First-principles data

zinc-blende InP (space group F-43m) | PBEsol+D3(BJ) | average electron effective mass 0.06 m₀ [experiment: electron mass 0.077 m_e (zincblende, 300 K)]
MgAl2O4 spinel (space group Fd-3m, No. 227), uniaxial strain ε = -2% along [001] | PBEsol | average electron effective mass 0.38 m₀
HgMg2S3 (space group P3m1) | PBEsol | average electron effective mass 0.15 m₀
rhombohedral KAsS2 (space group R-3m, No. 166) | WC | average electron effective mass 0.22 m₀
tetragonal Na2HgI4 (space group P-42m, No. 111) | r2SCAN | average electron effective mass 0.48 m₀
trigonal ordered In0.5Al0.5Sb (space group P3m1, No. 156) | WC | average electron effective mass 0.04 m₀
cubic ordered AlSb0.75As0.25 (space group P-43m, No. 215) | LDA | average electron effective mass 0.17 m₀
zinc-blende BeSe (space group F-43m) | AM05 | average electron effective mass 0.35 m₀
c-BN, under biaxial strain of +0.5% in the (111) plane | PW91 | average electron effective mass 0.39 m₀
cubic ZnTe (space group F-43m, No. 216), (001) biaxial strain, ε_∥ = -3.6%, ε_⊥ = 0 | optB86b-vdW | average electron effective mass 0.09 m₀ [experiment: unstrained ZnTe (F-43m): electron mass 0.13 m_e]
NaSbF6 (space group Fm-3m), +3% uniaxial strain along [111] | BLYP | average electron effective mass 0.85 m₀
tetragonal KCdP (space group P4/nmm, No. 129) | WC | average electron effective mass 0.11 m₀
tetragonal ordered Mg0.5Hg0.5S (space group P-4m2, No. 115), uniaxial strain ε = -3% along [001] | RPBE+SOC | average electron effective mass 0.18 m₀
3C-SiC, under an applied pressure of 9 GPa | PBEsol | average electron effective mass 0.28 m₀ [experiment: SiC (zincblende, F-43m) at ambient pressure: electron mass 0.31 m_e]
2H-ZnS | PBEsol+D3 | average electron effective mass 0.18 m₀ [experiment: electron mass 0.28 m_e (experimental value quoted from Madelung's 1992 compilation)]
tetragonal AlBP2 (space group P-4m2, No. 115), under an applied pressure of 20 GPa | r2SCAN | average electron effective mass 0.43 m₀
cubic Li4HI3 (space group Pm-3m, No. 221) | vdW-DF-cx | average electron effective mass 0.50 m₀
rocksalt NaCl (space group Fm-3m, No. 225), under an applied pressure of 4 GPa | PBE | average electron effective mass 0.39 m₀
rhombohedral HgBeS2 (space group R3m, No. 160) | LDA | average electron effective mass 0.13 m₀
tetragonal Bi2O2Se (space group I4/mmm, No. 139), under biaxial strain of +1.5% in the (001) plane | PW91 | average electron effective mass 0.16 m₀ [experiment: unstrained Bi2O2Se (body-centred tetragonal, I4/mmm): electron mass 0.14 m_e (single crystal, in the basal plane, 10 K, ARPES)]
tetragonal GaB2N2P (space group I-4m2, No. 119) | PBE (remark: doubtful) | average electron effective mass 0.42 m₀
InAlP2 (space group P3m1), -1.5% biaxial strain in the (0001) plane | PBEsol | average electron effective mass 0.36 m₀
cubic perovskite CsCdBr3 (space group Pm-3m) | PBE | average electron effective mass 0.14 m₀
tetragonal Mg2ZnO3 (space group I4/mmm, No. 139), under biaxial strain of +2.25% in the (001) plane | PBE | average electron effective mass 0.28 m₀